Crystal & Symmetry & System & Theory & Result & experiment \\
\hline
MgCdZn4O6 & P3 & +3% biaxial strain in the (0001) plane & HSE & calculated smallest direct gap 2.552 eV; energy relative to the unstrained cell 13.21 meV/atom; mean in-plane stress, positive in tension 5.488 GPa & - \\
platinum(IV) sulfide (PtS2) & P6_3mc, hexagonal & - & DFT-LDA & calculated smallest direct gap 0.868 eV & - \\
HfS5SeSn2 & Cm, monoclinic & - & r²SCANh & calculated smallest direct gap 1.915 eV & - \\
Sb2Se2Te & R-3m, rhombohedral & [11-20] axis strained uniaxially by +1% & rSCAN & calculated smallest direct gap 0.627 eV & - \\
C7H6FN3O4S2 & P1, triclinic & +2.4% (001) biaxial strain, out-of-plane dimension fixed & B1WC & calculated smallest direct gap 4.769 eV & - \\
BeCdSe2 & I-42d, tetragonal & - & r²SCAN & calculated smallest direct gap 2.323 eV & - \\
skippenite (Bi2Se2Te) & R-3m & +1.2% uniaxial strain along [0001] & DFT-LDA & calculated smallest direct gap 0.767 eV & unstrained Bi2Se2Te (alloy, R-3m): band gap 0.25 eV (ARPES at 10-80 K) \\
Cl4S2Sb4SeTe & Cm, monoclinic & - & M06-SX & calculated smallest direct gap 2.374 eV & - \\